{"compound": "K₂SnTe₃O₁₂", "space_group": "R3̄m", "method": "DFT-r2SCAN", "mean atomic volume [Å³ per atom]": 15}
{"compound": "InHF", "space_group": "C2/m", "method": "r²SCAN+rVV10", "mean atomic volume [Å³ per atom]": 15}
{"compound": "scheelite-type KTcO4", "space_group": "I41/a", "method": "DFT-r2SCAN", "mean atomic volume [Å³ per atom]": 17, "experiment": "volume 16.99 Å³/atom (diffraction)"}
{"compound": "Zr2Pt9Au", "space_group": "P4/mmm", "method": "DFT-r2SCAN", "mean atomic volume [Å³ per atom]": 16}